Task: estimate the PBEsol result for the point defect $\mathrm{Cu_{Zn}}$ in Ni$_{3}$Zn (space group Pm$\bar{3}$m) (12.5% Cu substitution).
Answer: length of lattice vector a 3.517 Å, avg. dopant–NN distance (12 neighbors) 2.475 Å and atomic volume change ΔΩ/Ω$_{0}$ -0.439 %

Q: What does PBE give for a neutral Sn-on-Ge antisite in Zn2SnGeO6 (space group R3) (40-atom cell, from the pure elements)?
A: The formation energy E$_{f}$ is 0.1 eV.

Q: What does vdW-DF give for an isolated sheet of InGaS$_{2}$ (space group R3m) (3L)?
A: The electron effective mass m* is 0.21 m_e.

Task: estimate the PBE+SOC result for an isolated sheet of ZrSeTe.
Answer: vacuum work function 4.9 eV

Q: What does PBE give for the (11-20) surface of GaAlP2 (space group P3m1) (7.6 Å film)?
A: The ionization potential (IP) is 5.8 eV.

Task: estimate the SevenNet-l3i5 (machine-learned potential) result for a neutral O vacancy (next to 2 Ga) in Sc2InGaO6 (space group Cm) (30-atom cell, from the pure elements).
Answer: formation energy E$_{f}$ 4.9 eV

Q: What does WC give for the point defect $\mathrm{Vac_{O}}$[0] in Ni$_{2}$GeO$_{4}$ (space group Fd$\bar{3}$m) (28 atoms/cell) (remark: doubtful: the moment doesn't fit the electron count, so bands are partly filled on this k-mesh)?
A: The total magnetization of the cell is 15.88 μ_B and the maximum spin magnetic moment on a single atom is 1.564 μ_B.

Task: estimate the vdW-DF-C09 result for the (11$\bar{2}$0) facet of CuPt-ordered In$_{2}$AsSb (t$_{film}$ = 4.4 Å).
Answer: ionization potential (IP) 4.9 eV

Q: What does PBEsol give for FeCoNi (space group I4mm)?
A: The length of lattice vector a is 2.451 Å, the length of lattice vector c is 10.63 Å, the theoretical density is 9.019 g/cm3, the avg. NN distance r$_{NN}$ is 2.449 Å and the shortest interatomic distance is 2.448 Å.

Q: What does PBE give for the (101) surface of ThCr2Si2-type BaRu2As2 (space group I4/mmm) (4.0 Å film) (remark: doubtful: the gap is so narrow that the bands may be crossed or inverted)?
A: The calculated band gap is 0.1 eV.
As measured, bulk BaRu2As2 (I4/mmm) has a band gap of 0 eV (a metal, no gap).

Q: What does PBE give for the (010) surface of GeSi2N4 (space group P21/m) (7.4 Å film)?
A: The conduction band minimum below the vacuum level is 4.8 eV.

Task: estimate the PBEsol result for AgInTe$_{2}$ (space group I$\bar{4}$2d).
Answer: mean atomic volume 33 A^3/atom
Measurements on AgInTe2 (I-42d) find a volume of 33.02 Å³/atom (diffraction).

Q: What does PBE give for the (010) surface of LaTaO4 (space group Cmc21) (22.5 Å film)?
A: The conduction band minimum below the vacuum level is 2.8 eV.

Task: estimate the PBE0@PBE result for an isolated sheet of Bi$_{2}$Te$_{2}$S (space group R$\bar{3}$m) (2L).
Answer: calculated minimum vertical band gap 1.412 eV
Experimentally, bulk Bi2Te2S (R-3m) has a band gap of 0.22 eV (polycrystal, from the Seebeck coefficient against temperature).

Q: What does HSE06@PBE give for the (110) facet of orthorhombic tridymite (SiO$_{2}$) (space group C222$_{1}$) (t$_{film}$ = 13.2 Å)?
A: The ionization potential (IP) is 7.9 eV.
Experiment gives SiO2 (amorphous) an ionisation energy of 9.4 eV.

Q: What does PBEsol give for the (001) surface of PtNi2 (space group Immm) (7.7 Å film)?
A: The avg. NN distance r$_{NN}$ is 2.483 Å, the slab thickness d between the centres of the outermost atoms is 6.169 Å and the shortest interatomic distance is 2.482 Å.